The (001) surface of ordered Si0.5Sn0.5 (Fmmm) (d_slab = 5.5 Å, hydrogen termination) was studied in PBEsol, where its surface energy relative to the bulk and H2 molecules equals 0.741 J/m².
Ag substituting for W (15-fold site) in W5Si3 (C2/c) (1 in 20) was studied in r²SCAN, where its substitution energy equals 2.0 eV.
The (001) surface of SrP2 (P2_1/c) (5.9 Å thin film) was studied in HSE06, where its theoretical band gap equals 0.9 eV. Experiment gives bulk SrP2 (P21/c) a band gap of 1.3 eV (UV-vis spectroscopy).
Cd5ZnS5Te (Cm) was studied in PBEsol, where its shear modulus (Hill average) equals 17.70 GPa, its Young's modulus (Hill average) equals 48.23 GPa and its Poisson's ratio (Hill average) equals 0.362.
Au2InSn (R3m) was studied in LDA (remark: doubtful: it includes the strain energy of another functional's geometry), where its energy of formation equals 0.0 eV per atom.
VWMoRu (F-43m) was studied in PBEsol, where its volume equals 14 Å³ per atom.
Within SG4, Cu on the Pt site (site 3 of 4) in Ti2Pt9Pd (P4/mmm) (substituted fraction x = 1/18) is found to have a substitution energy of 0.5 eV.
Within HSE06, the (110) surface of ScCoCuIn (F-43m) (4.4 Å film) is found to have a theoretical band gap of 0.0 eV.
The (100) surface of NaMg2InSe4 (I-42m) (9.4 Å thin film) was studied in HSE06, where its theoretical smallest direct gap equals 2.238 eV.
Within rev-vdW-DF2, TaNb4Se2S2 (C2/m) (remark: doubtful: it includes the strain energy of another functional's geometry) is found to have an energy of formation of -0.8 eV per atom.
Within r²SCAN, a slab model of the (11-20) surface of BaTiF6 (barium hexafluorotitanate) (~7 Å thick) is found to have an ionization potential of 9.6 eV.
Within PBEsol, a neutral Ir-on-Ga antisite defect in MnRuIrGa (R3m) (32-atom supercell) is found to have a density of states within about 0.4 eV of the Fermi level of 0.662 states/eV per atom, a spin polarisation near the Fermi level of -4.98 %, a net spin moment of the cell of 0.244 μB and a largest spin moment on one atom of 3.003 μB.
A neutral F vacancy in NaSrCuF6 (P312) (27-atom supercell) was studied in GAM, where its net spin moment of the cell equals 4.992 μB and its largest spin moment on one atom equals 1.010 μB.
Within r²SCAN, ordered SrNi2Si0.5Ge0.5 (P2_1/m) is found to have a theoretical band gap of 0.0 eV.
PdPb2 (I4/mcm) was studied in LDA, where its density of states within about 0.2 eV of the Fermi level equals 0.503 states/eV per atom.
Within PBEsol, a neutral Hg vacancy (site 1 of 2) in CdHg2Zn3S6 (P3m1) (supercell size: 48 atoms, reference: pure elements) (remark: doubtful) is found to have a defect formation energy of 2.0 eV.